DFT results

formula & space group & system & experimental value & functional & result \\
\hline
3R-NbS2 & R3m & sheet, 5 layers & - & LDA & electron work function 6.37 eV \\
TiCo$_{4}$Al & F-43m & Pb incorporated on the Al sublattice ($\mathrm{Pb_{Al}}$), 1 in 4 & - & PBEsol & substitutional energy 2.09 eV \\
GaAl$_{5}$Sb$_{5}$As & Pm & - & - & SevenNet-l3i5 (machine-learned potential) & formation energy -0.20 eV per atom \\
Rb2LiInCl6 & Fm-3m & - & - & GW (G0W0 from PBE) & calculated electronic band gap 5.47 eV \\
ordered In$_{0.375}$Ga$_{0.625}$Te$_{0.375}$Se$_{0.625}$ & P3m1 & neutral In on the Ga site ($\mathrm{In_{Ga}}$) (site 2 of 5), 48-atom cell & - & PBE+D4 & calculated occupied-unoccupied gap 0.033 eV \\
NbCoPb & F-43m & (110) surface, 8.5 Å film & - & PBE & surface energy γ 1.77 J/m2 \\
zinc metastannate (ZnSnO$_{3}$) & C2/m & - & ZnSnO3 (R-3): band gap = 3.7 eV (powder, optical absorption) & PBEsol & calculated E$_{g}$ (direct) 1.664 eV \\
Re$_{3}$MoO$_{12}$ & Cmmm & - & - & LDA & density of states within about 0.4 eV of the Fermi energy 0.194 states/eV per atom \\